Computed values

Task: estimate the r²SCAN+D3 result for monoclinic SrCrO₄.
Answer: calculated least direct gap 3.15 eV

Q: What does r²SCAN give for t-Na₃PS₄ (remark: without LO-TO splitting)?
A: The highest zone-center phonon is 560 cm-1.
As measured, Na3PS4 (P-421c) has a highest zone-centre phonon of 570 cm⁻¹ (powder, 100 K, Raman).

Task: estimate the HSE06+D3 result for KAl3(SO4)2(OH)6 [R-3m].
Answer: elastic constant C33 78.5 GPa, elastic constant C44 50.3 GPa and elastic constant C66 75.3 GPa

Task: estimate the vdW-DF2 result for UB4 [P4/mbm].
Answer: formation energy -0.51 eV/atom
Measurements on UB4 (P4/mbm) find a formation enthalpy of -245.6 kJ/mol (tetragonal, 298 K).

Q: What does RPBE give for rutile NiF2 [P42/mnm]?
A: The volume is 12.1 Å³/atom.
In the lab, NiF2 (P42/mnm) shows a volume of 11.12 Å³/atom (diffraction).

Q: What does r²SCAN0 give for schreibersite (Fe₃P)?
A: The lattice constant a is 9.305 Å and the lattice constant c is 4.757 Å.
In the lab, it shows a = 9.104, c = 4.463 Å (tetragonal Ni3P-type, powder, 300 K, X-ray diffraction).

Task: estimate the r²SCANh result for η-TiNi₃ [P6₃/mmc, hexagonal].
Answer: bulk modulus 221 GPa

Q: What does optB86b-vdW give for barite-type BaCrO₄?
A: The isotropic shear modulus is 14.4 GPa, the isotropic Young's modulus is 39.7 GPa, the isotropic Poisson's ratio is 0.380, the elastic constant C11 is 92.8 GPa, the elastic constant C12 is 49.8 GPa and the elastic constant C13 is 38.4 GPa.

Task: estimate the revPBE result for HoB₂ [P6/mmm, hexagonal].
Answer: formation energy -0.58 eV/atom

Task: estimate the B3LYP result for chalcopyrite MgSiP₂.
Answer: volume 21.4 Å³/atom
As measured, it has a volume of 20.65 Å³/atom (diffraction).

Task: estimate the G0W0@r²SCAN, plus r²SCAN's shift by spin-orbit coupling result for GaSb-I (on the r2SCAN+rVV10 structure).
Answer: calculated band gap 0.70 eV
Measurements on it find a band gap of 0.67 eV (298 K).

Q: What does B3LYP give for Ca₃WO₆ [P2₁/c, monoclinic]?
A: The lattice constant a is 5.573 Å, the lattice constant b is 5.847 Å, the lattice constant c is 9.792 Å and the cell angle β is 124.42 degrees.
In experiments on Ca3WO6 (P21/c), a = 5.54, b = 5.79 Å (powder XRD, on the paper's own axes).

Task: estimate the PBE0 result for calcite-type CdCO₃.
Answer: calculated least direct gap 6.36 eV

Task: estimate the r²SCAN result for chalcopyrite ZnGeP₂ [I4̄2d, tetragonal] (on the r2SCAN+D4 structure).
Answer: electronic permittivity 10.5
Measurements on it find an electronic permittivity of 10.07 (chalcopyrite).

Task: estimate the PBEsol, at 300 K with vibrations, on the crystal relaxed again in that result for orthorhombic GdFeO₃.
Answer: volume 11.3 Å³/atom
As measured, GdFeO3 (Pnma) has a volume of 11.50 Å³/atom (diffraction).

Q: What does r²SCAN+D3 give for Heusler Ni₂TiGa [Fm3̄m, cubic]?
A: The magnetic moment is 0.00 μB/atom.

Task: estimate the vdW-DF-cx result for GdAl₂ [Fd3̄m, cubic].
Answer: volume 20.2 Å³/atom

Task: estimate the optB88-vdW result for rhombohedral Sb [R3̄m, rhombohedral].
Answer: longitudinal speed of sound 3.27 km/s, transverse speed of sound 1.95 km/s and Debye temperature 192 K
Experimentally, Sb (R-3m) has a longitudinal speed of sound of 3.4 km/s, a transverse speed of sound of 1800 m/s, or 1.8 km/s (α-As type) and a Debye temperature of 211 K (rhombohedral, 0 K).

Task: estimate the GGA-PBE result for Ba3V4O13 [C2/c] (remark: it relaxed far from the starting structure).
Answer: calculated band gap 2.95 eV

Task: estimate the vdW-DF3-opt2 result for Y-123 (Ba₂YCu₃O₇).
Answer: volume 13.2 Å³/atom
Experimentally, it has a volume of 13.30 Å³/atom (diffraction).

Q: What does HSEsol give for CsCl-type YAu?
A: The lattice constant a is 3.557 Å.
When it is measured, a = 3.559 Å (CsCl type, 298 K).

Task: estimate the PBE+U result for olivine LiFePO₄.
Answer: formation energy -2.39 eV/atom
As measured, it has a formation enthalpy of -1616 kJ/mol (high-temperature drop calorimetry).

Q: What does LDA give for hexagonal close-packed Lu?
A: The isotropic shear modulus is 37.8 GPa, the isotropic Young's modulus is 92.5 GPa, the isotropic Poisson's ratio is 0.222, the elastic constant C11 is 106 GPa, the elastic constant C12 is 29.9 GPa and the elastic constant C13 is 29.0 GPa.
When it is measured, the shear modulus is 27.1 GPa, the Young's modulus is 68.6 GPa (hcp, 300 K), the Poisson's ratio is 0.261 (hcp), the C11 is 86.2 GPa (295 K, measured values compiled by Hearmon), the C12 is 32 GPa (hcp, single crystal, 300 K, adiabatic) and the C13 is 28 GPa (hcp, single crystal, 300 K).

Q: What does vdW-DF2 give for YbAgGe [P6̄2m, hexagonal]?
A: The elastic constant C33 is 56.1 GPa, the elastic constant C44 is 32.0 GPa and the elastic constant C66 is 17.1 GPa.
Measurements on it find a C33 of 39.7 GPa (ZrNiAl type, single crystal, 4.2 K, ultrasonic phase comparison), a C44 of 34.4 GPa (single crystal, 4.2 K, zero magnetic field, ultrasonic phase comparison) and a C66 of 25 GPa (ZrNiAl type, single crystal, 4.2 K, ultrasonic phase comparison).

Task: estimate the r²SCAN+D4 result for tetragonal BaO₂ [I4/mmm, tetragonal].
Answer: volume 16.5 Å³/atom
When it is measured, the volume is 16.33 Å³/atom (diffraction).

Q: What does G0W0@r²SCAN, plus r²SCAN's shift by spin-orbit coupling give for γ-Ge3N4 [Fd-3m] (on the r2SCAN structure)?
A: The calculated least direct gap is 3.64 eV.

Task: estimate the B3LYP result for Ba₂HgS₅ [Pnma, orthorhombic] (on the r2SCAN+rVV10 structure).
Answer: calculated least direct gap 3.08 eV

Q: What does HSE give for LaB₄ [P4/mbm, tetragonal]?
A: The formation energy is -0.61 eV/atom.

Task: estimate the HSEsol result for gamma-Ag₂WO₄.
Answer: lattice constant a 9.279 Å
Measurements on it find a = 9.35 Å (powder).

Q: What does MS2 give for monazite-(Nd) (NdPO₄)?
A: The volume is 12.1 Å³/atom.
In the lab, it shows a volume of 12.14 Å³/atom (diffraction).

Q: What does vdW-DF2 give for SrIn₂O₄ [Pnma, orthorhombic]?
A: The formation energy is -2.17 eV/atom.

Task: estimate the r²SCAN+rVV10 result for antifluorite Li₂Se.
Answer: formation energy -1.42 eV/atom
Experimentally, it has a formation enthalpy of -420 kJ/mol (298 K, thermochemical tables).